crystal  space group  system  observed  theory  remark  result
Cu2O  Pn-3m  neutral F interstitial, 24-atom cell  undoped Cu2O (cuprite, Pn-3m): band gap = 2.2 eV  HSE06  doubtful  computed largest energy gap near the Fermi level 1.034 eV; total magnetization of the cell 0.999 μ_B
ordered ZnS0.5Se0.5  R3m  As_Se, 1 in 7  -  PBE  -  computed largest energy gap near the Fermi level 1.288 eV; computed energy of the lowest unoccupied state relative to the highest occupied state 0.000 eV
Mg4GeSiO8  P3m1  -  -  LAK  -  computed largest energy gap near the Fermi level 4.617 eV; computed energy of the lowest unoccupied state relative to the highest occupied state 4.617 eV
TiSn3S7Se  Cm  neutral V_Sn (next to 6 S), 24-atom cell  -  PBEsol0  -  computed largest energy gap near the Fermi level 2.152 eV; computed energy of the lowest unoccupied state relative to the highest occupied state 2.152 eV
ordered Ba0.5Sr0.5Ti0.5Zr0.5O3  F-43m  N_O, 16.7% N  -  PBE0  doubtful  computed largest energy gap near the Fermi level 1.310 eV
Si6C5Ge  P31m  Pb substituting for Si (site 3 of 3), 1 in 18  -  rVV10  -  computed largest energy gap near the Fermi level 1.322 eV; computed energy of the lowest unoccupied state relative to the highest occupied state 1.322 eV
tetragonal BTO  -  -  band gap = 3.2 eV (tetragonal, approximate)  r²SCAN  -  computed largest energy gap near the Fermi level 2.199 eV; computed energy of the lowest unoccupied state relative to the highest occupied state 2.199 eV
LiAlS2  R3m  Pb substituting for Al, 1 in 7  -  PBEsol  -  computed largest energy gap near the Fermi level 1.685 eV; computed energy of the lowest unoccupied state relative to the highest occupied state 0.021 eV
ordered Mg0.2Zn0.8O  C2/m  -  Mg0.2Zn0.8O (wurtzite, P63mc): band gap = 3.58 eV (film, 300 K, UV-Vis transmittance and reflectance)  PBEsol0  -  computed largest energy gap near the Fermi level 3.856 eV; computed energy of the lowest unoccupied state relative to the highest occupied state 3.856 eV
monoclinic gallium(II) telluride  -  -  band gap = 1.66 eV (298 K)  optB88-vdW  -  computed largest energy gap near the Fermi level 0.781 eV; computed energy of the lowest unoccupied state relative to the highest occupied state 0.781 eV
AgNO2  Imm2  neutral Ag vacancy, 32-atom cell  -  r²SCAN+D3(BJ)  -  computed largest energy gap near the Fermi level 1.337 eV; computed energy of the lowest unoccupied state relative to the highest occupied state 0.000 eV
willemite-II Si3N4  I-43d  -  Si3N4 (amorphous): band gap = 5.0 eV (298 K)  PBEsol  -  computed largest energy gap near the Fermi level 3.946 eV; computed energy of the lowest unoccupied state relative to the highest occupied state 3.946 eV
ordered ZnS0.75Se0.25  P3m1  -  -  PBE  -  computed largest energy gap near the Fermi level 1.455 eV; computed energy of the lowest unoccupied state relative to the highest occupied state 1.455 eV
ordered LiTa0.5Nb0.5O3  R3  Zn_Li (site 1 of 2), 1 in 8  -  PBE0  -  computed largest energy gap near the Fermi level 4.381 eV; computed energy of the lowest unoccupied state relative to the highest occupied state 0.000 eV; total magnetization of the cell 0.996 μ_B; maximum atom-resolved spin moment 0.222 μ_B
cubic perovskite potassium magnesium trifluoride  -  Hg_K, 1 in 7  -  PBEsol  -  computed largest energy gap near the Fermi level 4.667 eV; computed energy of the lowest unoccupied state relative to the highest occupied state 0.252 eV
TaNbO5  Pmc21  N_O (next to 1 Nb and 2 Ta), 1 in 20  -  LDA  -  computed largest energy gap near the Fermi level 1.094 eV; computed energy of the lowest unoccupied state relative to the highest occupied state 0.507 eV
silver hydrogen fluoride  R-3m  -  -  PBE0  -  computed largest energy gap near the Fermi level 4.502 eV; computed energy of the lowest unoccupied state relative to the highest occupied state 4.502 eV
Mg2ZnO3  P-3m1  Cl_O (next to 3 Mg and 3 Zn), 1 in 12  -  HSE06  -  computed largest energy gap near the Fermi level 3.299 eV; computed energy of the lowest unoccupied state relative to the highest occupied state 0.000 eV
6H-silicon carbide  P63mc  Bi_Si (site 3 of 3), 1 in 24  undoped SiC (6H, P63mc): band gap = 3.0 eV (298 K)  PBE  -  computed largest energy gap near the Fermi level 1.834 eV; computed energy of the lowest unoccupied state relative to the highest occupied state 0.000 eV
titanium orthosilicate  F-43m  neutral Ti_i, 24-atom cell  -  PBE0  -  computed largest energy gap near the Fermi level 3.267 eV; computed energy of the lowest unoccupied state relative to the highest occupied state 1.098 eV; total magnetization of the cell 2 μ_B; maximum atom-resolved spin moment 1.699 μ_B
MgCd2Zn3O6  C2  neutral Cd_i, 36-atom cell  -  r²SCAN+rVV10  -  computed largest energy gap near the Fermi level 0.570 eV; computed energy of the lowest unoccupied state relative to the highest occupied state 0.162 eV
ordered W0.75Mo0.25O3  P4  vanadium substituting for W (site 1 of 3), 1 in 6  -  HSEsol  -  computed largest energy gap near the Fermi level 0.656 eV; computed energy of the lowest unoccupied state relative to the highest occupied state 0.000 eV
LuScTa2O8  P2  neutral Lu_Ta (site 1 of 2), 24-atom cell  -  PBEsol  -  computed largest energy gap near the Fermi level 4.130 eV; computed energy of the lowest unoccupied state relative to the highest occupied state 0.000 eV
ordered Ga0.5Al0.5N  P3m1  Mg_Al (site 2 of 2), 1 in 8  -  r²SCAN  doubtful: the moment doesn't fit the electron count, so bands are partly filled on this k-mesh  computed largest energy gap near the Fermi level 3.182 eV; computed energy of the lowest unoccupied state relative to the highest occupied state 0.000 eV
Mg2HgS2Se  P3m1  Sb_Se, 1 in 4  -  PBEsol+D3  doubtful: the moment doesn't fit the electron count, so bands are partly filled on this k-mesh  computed largest energy gap near the Fermi level 0.235 eV; computed energy of the lowest unoccupied state relative to the highest occupied state 0.000 eV
ordered Mg0.5Zn0.5O  R3m  neutral V_O (next to 3 Mg and 1 Zn), 28-atom cell  Mg0.5Zn0.5O (alloy, P63mc): band gap = 4.5 eV (film)  PBEsol  -  computed largest energy gap near the Fermi level 2.016 eV; computed energy of the lowest unoccupied state relative to the highest occupied state 2.016 eV
ordered Sn0.75Ge0.25O2  Immm  F_O (site 3 of 3), 1 in 16  -  r²SCAN+D3(BJ)  -  computed largest energy gap near the Fermi level 1.147 eV; computed energy of the lowest unoccupied state relative to the highest occupied state 0.000 eV
ZrPtGe  F-43m  Ag substituting for Pt, 1 in 8  -  vdW-DF-C09  -  computed largest energy gap near the Fermi level 1.055 eV; computed energy of the lowest unoccupied state relative to the highest occupied state 0.000 eV
ordered Ge0.125Si0.875  P3m1  Sn_Ge, 1 in 4  -  HSE06@PBE  -  computed largest energy gap near the Fermi level 0.897 eV; computed energy of the lowest unoccupied state relative to the highest occupied state 0.897 eV
MgZn2O3  P3m1  neutral Mg vacancy (site 2 of 2), 36-atom cell  MgZn2O3 (alloy, P63mc): band gap = 3.99 eV (film, optical transmission)  LDA  doubtful: the moment doesn't fit the electron count, so bands are partly filled on this k-mesh  computed largest energy gap near the Fermi level 1.602 eV; computed energy of the lowest unoccupied state relative to the highest occupied state 0.000 eV
InGa2Se3  -  Ge substituting for In (site 2 of 2) in a sheet, 16.7% Ge  -  HSE06  doubtful: the k-mesh, or the interpolation on it, may be too coarse  computed largest energy gap near the Fermi level 1.842 eV; total magnetization of the cell 1 μ_B; maximum atom-resolved spin moment 0.131 μ_B
InAlO3  R3c  -  -  RPBE  -  computed largest energy gap near the Fermi level 2.576 eV; computed energy of the lowest unoccupied state relative to the highest occupied state 2.576 eV